First-principles data

Formula & Symmetry & Case & Functional & Remark & Result & measured \\
\hline
ordered BaHf$_{0.25}$Ti$_{0.75}$O$_3$ & No. 160 & - & DFT-r2SCAN & - & hydrostatic piezoelectric strain constant 11.4 pC/N; algebraically smallest principal piezoelectric strain constant under a polar-axis field 2.0 pC/N; maximum shear piezoelectric coefficient 34.9 pC/N; maximum thickness-shear mode (TSM) coupling k² 18.3 % & - \\
stannite-type GaZn$_2$CuS$_4$ & - & - & DFT-r2SCAN & - & atomic volume 19.1 A^3/atom & volume = 19.03 Å³/atom (299 K, diffraction) \\
ZnCaNI & No. 61 & - & DFT-HSE06 & - & calculated E$_{gap}$ 3.30 eV & - \\
Ta$_2$MgSe$_4$ & No. 58 & - & DFT-r2SCAN & - & calculated E$_{gap}$ 0.54 eV & - \\
MgThSbN & No. 129 & - & DFT-HSE06 & - & calculated E$_{gap}$ 1.23 eV & - \\
ordered Ge$_{0.5}$Si$_{0.5}$O$_2$ & No. 82 & - & DFT-HSE06 & - & formation energy from the elements -2.30 eV per atom & - \\
CaAs$_2$O$_6$ & No. 193 & - & DFT-r2SCAN & - & r2SCAN electronic dielectric constant 3.34 & - \\
Hf$_3$TeS$_5$ & No. 157 & - & DFT-r2SCAN & - & r2SCAN electronic dielectric constant 8.50 & - \\
TiMgN$_2$ & No. 122 & - & r²SCAN+rVV10 & - & crystal density 3.35 g/cm3; E$_{hull}$ (compound itself excluded from the hull) 149 meV atom⁻¹; cohesive energy per atom 5.56 eV per atom & - \\
ordered PbTe$_{0.75}$S$_{0.25}$ & No. 166 & temperature: 300 & Boltzmann equation in r²SCAN+rVV10 & - & average phonon linewidth-to-frequency ratio at room temperature from the Boltzmann transport equation with r2SCAN 8.54 % & - \\
trigonal VCrRbO₃F₃ & P3 & - & r²SCAN+U & - & shear modulus of elasticity 23 GPa; modulus of elasticity 60 GPa & - \\
Mg$_5$LaSb$_9$Se$_9$S$_{11}$ & No. 1 & - & DFT-r2SCAN & - & atomic volume 27.5 A^3/atom & - \\
Sr2B6O11 & P-1 & - & HSE06, on the structure from r²SCAN+rVV10, of the electrons alone, at long wavelengths & - & refractive index n (HSE06) 1.548; optical birefringence from the HSE06 hybrid functional 0.160 & - \\
In$_2$Zn$_2$Ca & No. 139 & (110) surface plane & DFT-r2SCAN & - & electron work function 3.73 eV & - \\
NaGaGeO4 & Pnma & - & DFT-HSE06 & - & formation energy from the elements -1.81 eV per atom & - \\
MoTeO$_2$F$_6$ & No. 8 & - & r²SCAN+rVV10 & - & atomic volume 15.1 A^3/atom & - \\
Co$_4$Cu$_3$CaO$_{12}$ & No. 204 & - & DFT-r2SCAN & - & bulk modulus B$_0$ 231 GPa & - \\
Co$_2$ULiB$_8$ & No. 26 & (102) surface plane & DFT-r2SCAN & - & surface energy per unit area 2.16 J/m² & - \\
Hf$_4$C$_3$ & No. 12 & wavelength: 3000, thickness: 10 & r²SCAN, from the optical spectrum & - & ω$_p$,intra 3.92 eV & - \\
CaPd3H4 & Pbam & - & a learned potential, harmonic, on a structure that the potential relaxed and DFT didn't & - & MLIP-predicted lowest ω$_{opt}$(Γ) (< 0 if imaginary) -261 cm-1; highest zone-centre mode wavenumber from an ML force field neglecting LO/TO splitting 1523 cm-1; phonon ω$_{min}$ over cell-doubling q (ML potential, < 0 if imaginary) -298 cm-1; MLIP minimum phonon frequency ω$_{min}$ (negative if imaginary, otherwise 0) -298 cm-1; highest phonon frequency from a machine-learned interatomic potential 1531 cm-1 & - \\
SnZnN$_2$ & No. 115 & - & DFT-r2SCAN & - & crystal density 6.54 g/cm3; E$_{hull}$ (compound itself excluded from the hull) 10 meV atom⁻¹; cohesive energy per atom 3.63 eV per atom & - \\
UKS$_3$ & No. 62 & - & DFT-r2SCAN & - & shear modulus of elasticity 14 GPa; modulus of elasticity 35 GPa & - \\
HgS$_2$ & No. 205 & - & DFT-r2SCAN & - & atomic volume 22.3 A^3/atom & - \\
CuPdO2 & I4122 & temperature: 300 & Boltzmann equation in the hybrid HSE06 & without scattering by spins & HSE06 lattice thermal conductivity κ$_{lat}$ at room temperature, averaged over x, y and z 75.7 W m-1 K-1; phonon thermal conductivity κ$_{ph}$ in the direction where it is lowest, from the Boltzmann equation with HSE06 at room temperature 72.51 W m-1 K-1; anisotropy factor κ$_{lat}$(max)/κ$_{lat}$(min) at room temperature from the BTE with the HSE06 hybrid functional 1.07 & - \\
zinc-blende GaN & F-43m & element: N, hole: whole & r²SCAN, with a whole hole & - & first inflection point of the N K-edge with a full core hole 400.0 eV; full-core-hole first-peak position in N 1s XAS 400.8 eV; full-core-hole (FCH) N 1s photoabsorption cross section at the lowest-energy peak 2.058 Mb; N K-edge XAS energy at maximum intensity, E$_{max}$ (FCH) 402.9 eV & - \\
Mg8GeSb & Pmmm & (113) surface & r²SCAN+rVV10 & - & electron work function 3.79 eV & - \\
K$_5$O$_2$Br$_3$ & No. 54 & - & r²SCAN+rVV10 & - & bulk modulus B$_0$ 18 GPa & - \\
Ti$_3$Nd$_4$O$_{12}$ & No. 148 & temperature: 300, mass of: Nd, mass: 247.0 & Boltzmann equation in the hybrid HSE06, with Nd's mass set to 247 & - & ⟨κ$_l$⟩ (300 K, BTE, HSE06, one element assigned a different mass) 1.87 W m-1 K-1; phonon thermal conductivity κ$_{ph}$ in the best heat-conducting direction at room temperature from HSE06 Boltzmann transport, with the mass of one atomic species altered 1.92 W m-1 K-1; lattice thermal conductivity along the least conductive direction at room temperature (BTE, HSE06, atomic mass of one element changed) 1.77 W m-1 K-1; ratio of maximum to minimum directional lattice thermal conductivity at room temperature from the Boltzmann transport equation with HSE06 and a modified atomic mass for one element 1.08; mean lattice thermal conductivity κ$_l$ at room temperature from HSE06 Boltzmann transport, with all elements monoisotopic and one assigned a different mass 1.87 W m-1 K-1; mean frequency-normalised phonon broadening at room temperature from HSE06 Boltzmann transport with one element's atomic mass artificially changed 4.67 % & - \\
SiAsSe$_3$ & No. 148 & (0001) surface plane & r²SCAN+rVV10 & - & ionisation energy 5.68 eV & - \\
Zn$_4$CdRb$_2$As$_4$ & No. 63 & (010) surface plane & DFT-r2SCAN & - & surface energy per unit area 0.46 J/m² & - \\
Hf$_2$MgYN$_4$ & No. 74 & (110) surface plane & DFT-r2SCAN & - & electron work function 1.71 eV & - \\
Zr3TiN4 & R-3m & - & r²SCAN, for the best-conducting or the mean polarisation & - & energy of the lowest-lying plasmon mode for the most conducting or the mean polarization 3.11 eV & - \\